Calculated properties

We ran r²SCAN on MnPd7Te2 in #139 and found that its magnetization M is 0.48 μB/atom.

When CeAsTe in #139 is calculated with r2SCAN+rVV10, the magnetization M is 0.00 μB/atom.

When LaYAlSi in #38 is calculated with r²SCAN, the magnetization M is 0.14 μB/atom.

When YAgNiF6 in #163 is calculated with r2SCAN+U, the magnetization M is 0.00 μB/atom.

We ran r2SCAN+rVV10 on FrAuUTe3 in Cmcm and found that its magnetization M is 0.00 μB/atom.

We ran r²SCAN on Ta5W4Cr in #123 and found that its magnetization M is 0.08 μB/atom.

When Rb3KMg2F9 in P-3m1 is calculated with r²SCAN, the magnetization M is 0.07 μB/atom.

When W3Mn in #223 is calculated with r²SCAN, the magnetization M is 0.00 μB/atom.

When La2NiBi in #62 is calculated with r2SCAN+rVV10, the magnetization M is 0.00 μB/atom.

We ran r²SCAN on ordered Hf0.5Ti1.5Zn in #123 and found that its magnetization M is 0.07 μB/atom.

We ran r²SCAN on Sr12Ga6Al in #204 and found that its magnetization M is 0.19 μB/atom.

We ran r²SCAN on VNiP in #189 and found that its magnetization M is 0.00 μB/atom.

We ran r²SCAN on MnNi2Ga3 in #123 and found that its magnetization M is 0.53 μB/atom.

When Ca2CdOsO6 in #146 is calculated with r²SCAN, the magnetization M is 0.20 μB/atom.

We ran r²SCAN on Sc3Zr3MnAs2 in #189 and found that its magnetization M is 0.15 μB/atom.

When MoPt9Sn2 in #123 is calculated with r²SCAN, the magnetization M is 0.13 μB/atom.

We ran r²SCAN on YbNi4B in #191 and found that its magnetization M is 0.00 μB/atom.

When La4RhGa in #15 is calculated with r²SCAN, the magnetization M is 0.05 μB/atom.

When Na2BaCoV2O8 in #147 is calculated with r2SCAN+U, the magnetization M is 0.21 μB/atom.

We ran r²SCAN on MnPtSi in #187 and found that its magnetization M is 1.24 μB/atom. In experiments on MnPtSi (Pnma), the saturation moment per atom is 0.9667 μB (powder, in a saturating field, 1.8 K, SQUID magnetometry).

We ran r2SCAN+U on LiCeTiO4 in #129 and found that its magnetization M is 0.14 μB/atom.

When Sc3Co3Zn8 in Immm is calculated with r²SCAN, the magnetization M is 0.32 μB/atom.

We ran r²SCAN on CeGdCu2O2Te2 in #99 and found that its magnetization M is 0.00 μB/atom.

We ran r2SCAN+U+rVV10 on Tl3NiCl6 in #14 and found that its magnetization M is 0.11 μB/atom.

We ran r2SCAN+U on CaCo2(PO4)2 in C2/c and found that its magnetization M is 0.23 μB/atom.

When AgAuV2S4 in #164 is calculated with r²SCAN, the magnetization M is 0.00 μB/atom.

We ran r²SCAN on Ac3CuGa2O9 in #164 and found that its magnetization M is 0.00 μB/atom.

We ran r2SCAN+U+rVV10 on MnFeBr4 in #12 and found that its magnetization M is 0.17 μB/atom.

When Sr3PuO6 in R-3 is calculated with r2SCAN+U, the magnetization M is 0.20 μB/atom.

We ran r²SCAN on NaCuMnSe2 in #156 and found that its magnetization M is 0.00 μB/atom.

We ran r²SCAN on Na3Th(CO3)4 in #155 and found that its magnetization M is 0.05 μB/atom.

When SrCa2Mg2 in P21/m is calculated with r²SCAN, the magnetization M is 0.02 μB/atom.